First-principles data

## Ga3Al3P4As2 (P3m1)
r2SCAN meta-GGA results
volume: 21.2 Å³ per atom

## Mn2SiGe (P21, #4), (001) plane strained biaxially by +1.6%
PET-OMat-S (machine-learned potential) results
volume: 12.9 Å³ per atom

## Cd2Sn2AsSb3 (C2)
DFT (PBEsol) results
volume: 32.6 Å³ per atom

## LiBaCoH6 (F-43m, #216)
WC results
volume: 11.2 Å³ per atom

## Ba2CoPtN (P4/mmm, #123), P = 2 GPa
HISS results
volume: 22.7 Å³ per atom

## MoCu5 (P-62m)
DFT (PBEsol) results
volume: 12.1 Å³ per atom

## A15 Nb3Si (Pm-3n), +1.2% biaxial strain in the (111) plane
DFT (PBEsol) results
volume: 16.3 Å³ per atom
observed: unstrained Nb3Si (Pm-3m): volume = 18.79 Å³/atom (diffraction)

## Zr2Sn (I4/mcm)
OFR2 results
volume: 22.5 Å³ per atom

## In6CN2 (C2/m, #12)
MACE-MPA-0 (machine-learned potential) results
volume: 18.1 Å³ per atom

## CaAgPb2 (P4/nmm, #129)
HSE06 hybrid DFT results
volume: 27.0 Å³ per atom

## NbRuCo4 (F-43m, #216), (111) plane strained biaxially by -0.75%
MACE-MPA-0 (machine-learned potential) results
volume: 12.3 Å³ per atom

## Ti5Ga (Cmmm, #65)
DFT (PBEsol) results
volume: 16.0 Å³ per atom